According to GFN1-xTB (tight binding), ordered Ga0.5Al0.5P (#26) (under +1.12% shear between [010] and [001]) has an E_strained − E_unstrained of 0.226 meV/atom and a τ of 0.318 GPa.
When CdCO3 (R-3c) is measured, the volume is 11.39 Å³/atom (diffraction). According to DFT-r2SCAN, otavite (cadmium(II) carbonate) (#167) has a mean atomic volume of 12 Å³/atom.
According to DFT-PBE, chromatite (calcium chromate(VI)) has a computed band gap Eg of 2.4 eV.
At the Stillinger-Weber (force field) level, ordered Cd0.25Zn0.75Se0.25Te0.75 (#156) (at a pressure of 4.5 GPa) (remark: without LO-TO splitting) shows a maximum zone-center phonon frequency (no LO-TO splitting) of 320 cm^-1.
As measured, WS2 (single-layer 2H, P63/mmc) has a hole mass of 0.45 m_e (monolayer, doped, 85 K, ARPES). At the PBE+D3(BJ) level, tungsten(IV) sulfide (#194) shows a hole effective mass mh* harmonically averaged over directions of 0.630 m0.
According to AM05, Sr2TiFeO6 (Fm-3m) has a magnetic moment per atom of 0.2 μB/atom.
In experiments on Mg0.5Zn0.5O (alloy), the band gap is 4.5 eV (film, metastable solid solution). At the DFT-PBEsol level, ordered Mg0.5Zn0.5O (#156) ((10-10) biaxial strain, ε = -2%) shows a computed band gap Eg of 2.3 eV.
In experiments on Pt (Fm-3m), the volume is 15.09 Å³/atom (diffraction). At the RPBE level, face-centered cubic platinum shows a mean atomic volume of 16 Å³/atom.